Simulation summary

With GGA-PBEsol, we obtain for Cu₂CdSnSeS₃ [P1, triclinic] a volume of 21.5 Å³/atom. With r2SCAN meta-GGA, we obtain for Li₂YScTe₄ [Imma, orthorhombic] a volume of 27.5 Å³/atom. Calculations on CuGa₂PS₂ [I4̄m2, tetragonal] (uniaxial strain ∥ [001]: +1.5%) with TM yield a volume of 19.0 Å³/atom. Calculations on TiNi [P4/nmm] with r2SCAN+rVV10 yield a volume of 13.3 Å³/atom. As measured, TiNi (P21/m) has a volume of 13.69 Å³/atom (diffraction). With GGA-PBEsol, we obtain for Sr4ZnCdSi4O2S12 [P-4] a volume of 22.3 Å³/atom. With rev-vdW-DF2, we obtain for POCl₃ [Pmn2₁, orthorhombic] (pressurized to 3 GPa) a volume of 22.3 Å³/atom. Calculations on Au₉In₃Bi₂Sb [R3, rhombohedral] (pressurized to 2 GPa) with GGA-PBEsol yield a volume of 21.7 Å³/atom. Calculations on RuRhCo₂Al₄ [I4/mmm, tetragonal] with BLYP yield a volume of 13.2 Å³/atom. Calculations on AgNaAl2Te4 [I-4] with GGA-PBEsol yield a volume of 31.8 Å³/atom. With HSE06+D3, we obtain for C8O4Se2 [Pnnm] (at 2 GPa) a volume of 13.8 Å³/atom. Experiment gives C8O4Se2 (Pnnm) at ambient pressure a volume of 15.39 Å³/atom (diffraction). With GGA-PBEsol, we obtain for CsPbBr₃ [P4/mbm, tetragonal] (uniaxial strain ∥ [100]: -1%) a volume of 39.1 Å³/atom. In experiments on unstrained CsPbBr3 (Pnma), the volume is 39.83 Å³/atom (diffraction). With r2SCAN+SOC, we obtain for ScBiTe [P4/nmm] a volume of 27.5 Å³/atom. With GGA-PBEsol, we obtain for Co₃In₂ [P4/mmm, tetragonal] a volume of 13.8 Å³/atom. Calculations on C10H8N2 [P21/c] (+2% uniaxial strain along [001]) with rVV10 yield a volume of 10.1 Å³/atom. Experimentally, unstrained C10H8N2 (P21/c) has a volume of 10.67 Å³/atom (100 K, diffraction). Calculations on Ti₃CoPd₂Ge₃ [Amm2, orthorhombic] with r2SCAN meta-GGA yield a volume of 14.9 Å³/atom. With r2SCAN meta-GGA, we obtain for La₂Ta₂C₃ [C2/m, monoclinic] a volume of 17.6 Å³/atom. Calculations on RaN₂ [C2/c, monoclinic] with r2SCAN meta-GGA yield a volume of 20.2 Å³/atom. Calculations on Pt₃Mn₄ [R3, rhombohedral] (pressurized to 15 GPa) with GGA-PBEsol (remark: not the ground state; doubtful: the cells may be in different spin or electronic states, so their differences needn't come from the stated change) yield a volume of 12.0 Å³/atom. With r2SCAN meta-GGA, we obtain for Ag₂SnBiTe₄ [Cmmm, orthorhombic] a volume of 29.1 Å³/atom. Calculations on Mo₄S₃SeTe₄ [P3m1, trigonal] with rev-vdW-DF2 yield a volume of 21.6 Å³/atom. Calculations on NbOF2 [P4/mmm] with PET-OMat-S (machine-learned potential) yield a volume of 17.0 Å³/atom. Calculations on Pd6CuAu [P2/m] with N12 yield a volume of 14.8 Å³/atom. Calculations on K₂AuCuTe₂ [C2/m, monoclinic] with PBEsol+D3(BJ) yield a volume of 31.4 Å³/atom. Calculations on NaAgTlPO₄ [I4̄, tetragonal] with r2SCAN meta-GGA yield a volume of 14.6 Å³/atom.